Simulation summary

compound & symmetry & system & measured & theory & compression modulus [GPa] \\
\hline
Mo$_{2}$CSi & P-6m2, #187 & - & - & r2SCAN & 269 \\
defect chalcopyrite mercury gallium sulfide & - & - & bulk modulus 48.1 GPa (defect chalcopyrite, powder, high-pressure experiment) & PBEsol & 41 \\
cubic aluminium antimonide & - & 2 GPa & AlSb (F-43m) at ambient pressure: bulk modulus 59.2 GPa & PBEsol & 63 \\
CdZn$_{2}$Se$_{2}$Te & P3m1, #156 & - & - & Stillinger-Weber (force field) & 63 \\
B2 RuTi & Pm-3m, #221 & - & - & PBEsol & 235 \\
NbFeAs & F-43m, #216 & - & - & PET-OMAD-S (machine-learned potential) & 176 \\
rock-salt titanium(IV) carbide & Fm-3m, #225 & - & bulk modulus 242 GPa (NaCl structure, from elastic constants) & PBEsol & 267 \\
boron nitride (BN) & P-6m2, #187 & - & BN (zincblende, F-43m): bulk modulus 382 GPa (angle-dispersive XRD) & rev-vdW-DF2 & 138 \\
ZnCdSe$_{2}$ & Cm, #8 & - & - & PBEsol & 57 \\
AlB2-type niobium diboride & - & 6 GPa & - & PET-OMAD-S (machine-learned potential) & 260 \\
Al$_{2}$PN & P-4m2, #115 & - & - & PBEsol & 124 \\
Ag2CuRu & P3m1 & - & - & PET-OMat-S (machine-learned potential) & 139 \\